First-principles data

Task: estimate the r²SCAN result for ordered NiSi0.25Ge0.75 (space group Pm) (+2% uniaxial strain along [001]).
Answer: density of states within about 0.2 eV of the Fermi level 0.297 states/eV per atom

Q: What does r²SCAN give for Mn3PtAu2Sb3 (space group P3m1) (on the lattice of Mn3PtNi2Sb3)?
A: The net moment is 1.52 μB/atom.

Task: estimate the PET-MAD-S 1.6+D3(BJ) (machine-learned potential) result for Ta2O5 (space group Cmmm) (+1% biaxial strain in the (100) plane).
Answer: energy relative to the unstrained cell 4.121 meV/atom and mean in-plane stress, positive in tension 4.705 GPa

Q: What does PET-OMat-S (machine-learned potential) give for BaFe2TiO6 (space group R3)?
A: The elastic constant C44 is 37.15 GPa, the Poisson's ratio (Hill average) is 0.319, the longitudinal speed of sound in a polycrystal is 6.299 km/s, the transverse speed of sound in a polycrystal is 3.250 km/s and the elastic Debye temperature is 469.0 K.

Task: estimate the PET-OMat-S+D3(BJ) (machine-learned potential) result for CuPt-ordered In0.5Ga0.5P (space group R3m) (-2.4% biaxial strain in the (10-10) plane) (remark: without LO-TO splitting).
Answer: top optical phonon 372 cm-1
As measured, unstrained In0.5Ga0.5P (alloy, F-43m) has a highest zone-centre phonon of 372 cm⁻¹ (infrared transmission).

Task: estimate the PET-OMAD-S (machine-learned potential) result for LaCu2Si2 (space group I4/mmm) (+3% uniaxial strain along [110]).
Answer: energy relative to the unstrained cell 5.951 meV/atom and uniaxial stress, positive in tension 3.771 GPa

Q: What does PBE give for ordered Mg0.5Cd0.5S0.5Se0.5 (space group P3m1) (+2.4% biaxial strain in the (10-10) plane) (remark: without LO-TO splitting)?
A: The top optical phonon is 285 cm-1.

Task: estimate the PET-OMAD-S (machine-learned potential) result for rock-salt SnTe (space group Fm-3m).
Answer: shear modulus (Hill average) 21.67 GPa, Young's modulus (Hill average) 55.73 GPa, Poisson's ratio (Hill average) 0.286, longitudinal speed of sound in a polycrystal 3.309 km/s, transverse speed of sound in a polycrystal 1.811 km/s and elastic Debye temperature 191.5 K
In the lab, it shows a shear modulus of 20.8 GPa (isotropic average of measured elastic constants), a Young's modulus of 51.2 GPa (ultrasonic pulse echo), a Poisson's ratio of 0.3 (ultrasonic pulse echo), a longitudinal speed of sound of 3005 m/s, a transverse speed of sound of 1838 m/s, or 1.838 km/s and a Debye temperature of 132 K (cubic).

Q: What does RPBE give for Ga3AlSb4 (space group P3m1)?
A: The volume is 31.5 Å³/atom.

Task: estimate the optB88-vdW result for ordered Mg0.375Cd0.625S0.875Se0.125 (space group P3m1).
Answer: mean electron mass 0.17 m_e

Q: What does LDA give for Sn3PbSe2Te2 (space group I4/mmm) (-1.5% biaxial strain in the (001) plane)?
A: The energy relative to the unstrained cell is 7.078 meV/atom and the mean in-plane stress, positive in tension is -2.602 GPa.

Task: estimate the rVV10 result for hexagonal GST-147 (+2.4% biaxial strain in the (0001) plane).
Answer: volume 33.8 Å³/atom

Q: What does HSE06 give for zinc-blende tin carbide (space group F-43m)?
A: The computed smallest direct gap is 1.610 eV.

Task: estimate the PBE result for CrN (space group I4/mmm) (-1.6% uniaxial strain along [110]).
Answer: density of states within about 0.4 eV of the Fermi level 0.522 states/eV per atom, largest spin moment on one atom 2.320 μB, energy relative to the unstrained cell 4.146 meV/atom and uniaxial stress, positive in tension -9.052 GPa
Measurements on unstrained CrN (phase not stated) find an ordered moment of 2.36 μB (for Cr, 4.2 K, low-temperature distorted phase, neutron diffraction).

Q: What does PET-MAD-S 1.6 (machine-learned potential) give for RuNiAl2 (space group P4/mmm) (+1% biaxial strain in the (110) plane)?
A: The volume is 12.8 Å³/atom.

Task: estimate the GW (G₀W₀@PBE) result for ScNbP2Br2 (space group Pm).
Answer: computed band gap 1.25 eV